DFT results

Compound & Symmetry & System & Functional & Remark & Result & experimental value \\
\hline
Ni3Zn3Ge2 & No. 6 & - & LDA & - & electronic DOS in a window of about ±0.2 eV centered on the Fermi energy 0.390 states/eV per atom & - \\
MgZn3O4 & P3m1 & -1.2% biaxial strain in the (0001) plane & PBEsol & doubtful & ε∞ (isotropic average) 4.509; isotropically averaged refractive index n(λ → ∞) 2.123 & - \\
CoPd4Al2 & No. 62 & - & PBE & - & maximum atom-resolved spin moment 1.620 μ_B & - \\
SbZn3 & No. 221 & - & WC & - & electronic DOS in a window of about ±0.2 eV centered on the Fermi energy 0.333 states/eV per atom; average vF 12.04 10⁵ m/s & - \\
Cd2HgSTe2 & No. 44 & -1.6% uniaxial strain along [001] & r2SCAN & - & E_strained − E_unstrained 0.609 meV atom⁻¹; uniaxial stress σ (positive in tension) -0.333 GPa & - \\
In4Se3S & - & atomically thin sheet & PBEsol & doubtful & ionization potential (IP) 6.1 eV & - \\
Ti2TaNbW4 & No. 10 & +0.75% uniaxial strain along [100] & PBEsol & - & calculated band gap 0.0 eV & - \\
TiPtSTe3 & - & sheet, +0.75% biaxial strain in its plane & PBEsol & - & average distance from each atom to its closest neighbor 2.533 Å; thickness between the outermost atoms 3.412 Å; min. S–1NN distance 2.364 Å; distance from S to its farthest first-shell neighbor 2.483 Å & - \\
D022 NbPd3 & No. 139 & +2.4% biaxial strain in the (100) plane & PET-OMat-S (machine-learned potential) & - & E_strained − E_unstrained 11.56 meV atom⁻¹; mean in-plane stress σ∥ (positive = tensile) 4.742 GPa & - \\
Zr2HfTiO8 & No. 71 & - & PBEsol & - & mean atomic volume 12 Å³ per atom & - \\
Sc2InGaO6 & No. 146 & -2.25% biaxial strain in the (10-10) plane & PBE & - & calculated Eg (direct) 3.250 eV & - \\
In3GaP4 & No. 160 & - & PET-OMat-S (machine-learned potential) & - & mean atomic volume 25 Å³ per atom & - \\
AgNiSbBr & R3m & at 4.5 GPa & PW91 & - & mean atomic volume 21 Å³ per atom & - \\
CdHgMg2Se4 & Pmm2 & +4.5% shear strain between [010] and [100] & RPBE & - & calculated Eg (direct) 0.919 eV & - \\
Ta3NbN4O4 & No. 8 & - & SevenNet-l3i5 (machine-learned potential) & - & mean atomic volume 14 Å³ per atom & - \\
Na2PtCl6 & No. 225 & - & PBE & - & calculated band gap 1.6 eV & - \\
Hf2Ti5N7 & No. 12 & C2/m order with 43% unlike pairs & r2SCAN+rVV10 & doubtful: it includes the strain energy of another functional's geometry & formation energy -2.0 eV/atom & - \\
TaTiN2 & No. 174 & - & PBE & - & electronic DOS in a window of about ±0.4 eV centered on the Fermi energy 0.356 states/eV per atom & - \\
cubic ScPb2TaO6 & - & - & RPBE & - & calculated Eg (direct) 2.714 eV & - \\
tungsten diphosphide & No. 36 & -1.2% uniaxial strain along [100] & LDA & - & mean atomic volume 14 Å³ per atom & unstrained WP2 (Cmc21): volume 14.64 Å³/atom (diffraction) \\
InS & I4/mcm & - & HSE06@PBE & - & calculated band gap 0.8 eV & InS (orthorhombic, Pnnm): band gap 2.07 eV (4.2 K) \\
TaMoSe4 & - & atomically thin sheet & PBE & - & a-axis length 3.405 Å; unit-cell parameter b 5.907 Å; average distance from each atom to its closest neighbor 2.568 Å; thickness between the outermost atoms 3.351 Å; min. Se–1NN distance 2.563 Å; distance from Se to its farthest first-shell neighbor 2.599 Å & - \\
Cd2LaTaN4 & No. 119 & at 6 GPa & PBEsol & - & a-axis length 4.502 Å; c 10.63 Å; density 9.263 g/cc; average distance from each atom to its closest neighbor 2.188 Å & - \\
Sr2MnPtO6 & P4/mmm & - & PBE & - & formation energy -1.8 eV/atom & - \\
zirconium(IV) iodide & No. 215 & - & mBJ & doubtful & me* 2.17 m₀ & - \\
WNbS3Se & - & atomically thin sheet & r2SCAN & - & electronic DOS in a window of about ±0.2 eV centered on the Fermi energy 0.473 states/eV per atom & - \\
rock-salt hafnium(III) nitride & No. 225 & - & PW91 & - & mean atomic volume 12 Å³ per atom & volume 11.53 Å³/atom (diffraction) \\
In4GaAs2Sb3 & No. 8 & +1.5% biaxial strain in the (100) plane, other dimensions held & LDA & - & calculated band gap 0.0 eV & - \\
LaMn2C & P6222 & - & PBE & - & maximum atom-resolved spin moment 2.520 μ_B & - \\
Zn2SnGeO6 & No. 146 & -3% biaxial strain in the (10-10) plane & PBE & - & mean atomic volume 10 Å³ per atom & - \\
W3ZrSe4Te4 & No. 156 & - & rev-vdW-DF2 & - & electronic DOS in a window of about ±0.4 eV centered on the Fermi energy 0.287 states/eV per atom & - \\
Ta2WMo2 & No. 69 & -1.5% biaxial strain in the (001) plane & PBEsol & - & a-axis length 3.127 Å; unit-cell parameter b 4.498 Å; c 22.76 Å; density 15.30 g/cc; average distance from each atom to its closest neighbor 2.713 Å; min. W–1NN distance 2.696 Å & - \\